Calculated properties

compound  space group  case  method  calculated largest eigenvalue gap in the neighborhood of the Fermi level [eV]  calculated E$_{LUMO}$ − E$_{HOMO}$ [eV]  expt.
Be2Sn2P3As  C2  Pb substituting for Sn, 1 in 12  HSE06  1.350  1.350  -
Sc$_{2}$Te$_{3}$ (scandium(III) telluride)  P$\bar{1}$  As substitutional on Te (4-fold site), 1/18 substitution  HSE06  0.827  0.000  -
delafossite LaCuO$_{2}$  -  -  HSE06  3.969  3.969  -
CuAlTe2  I-42d  -  HSE06  2.179  2.179  band gap 2.06 eV